Calculated properties

PBEsol run on WVZrSnS8 [No. 2] finished: computed electronic band gap = 0.00 eV
r2SCAN0 run on Lu7InO12 [No. 6] finished: computed lowest direct bandgap = 5.118 eV
HSE06 run on CdGaAsSe [No. 160] finished: mean atomic volume = 25.7 Å³/atom
PET-OMat-S (machine-learned potential) run on Ba2Sr4Se3Te3 [No. 12] finished: isotropic shear modulus μ (Hill approximation) = 20.68 GPa, Young's modulus (Voigt–Reuss–Hill average) = 51.65 GPa, frequency of the highest optical mode at Γ in the computed cell = 138.2 1/cm, mixing energy relative to Ba2SeTe and Sr2SeTe in the R-3m structure = 12.66 meV/atom, Hill-averaged Poisson ratio = 0.249, isotropic aggregate V_P = 3.629 km/s
PET-OMAD-S (machine-learned potential) run on Ta2Ag [No. 139] finished: lowest zone-center optical phonon frequency (negative if imaginary) = 100.0 1/cm
PBEsol run on Ta2NbN3 [No. 190] (remark: without LO-TO splitting) finished: highest Γ-point phonon frequency = 687 1/cm
PET-OMat-S (machine-learned potential) run on Sr5CaAg4Hg2 [C2/m] finished: bulk modulus B = 29 GPa
PBEsol run on TiSiP2 [No. 6] finished: bulk modulus B = 128 GPa
SOGGA run on Cu6In2N [No. 225] finished: lowest zone-center optical phonon frequency (negative if imaginary) = 56.38 1/cm
r²SCAN run on stannite Cu2HgGeS4 [No. 121], -0.75% [110] uniaxial strain (remark: without LO-TO splitting) finished: highest Γ-point phonon frequency = 375 1/cm
PET-OMAD-S (machine-learned potential) run on InAl2P2N [No. 44] finished: bulk modulus B = 96 GPa
LDA run on Zr2TiSe6 [No. 12] finished: electronic density of states near the Fermi level (within about 0.2 eV) = 0.170 states/eV per atom
r²SCAN run on lithium manganese(III) oxide [No. 13] finished: highest spin moment of any atom = 3.336 μ_B [expt.: LiMnO2 (Pmmn): ordered moment = 3.69 μB (for Mn, at 11 K, by neutron diffraction, on a powder)]
PET-OMAD-S (machine-learned potential) run on Mg5Ti3 [No. 139] finished: bulk modulus B = 60 GPa
PBEsol run on RaInO6I [P312] finished: formation energy from the elements = -1.45 eV atom⁻¹
HSEsol run on CrB-type ScSi [Cmcm], at 7.5 GPa finished: mean atomic volume = 16.6 Å³/atom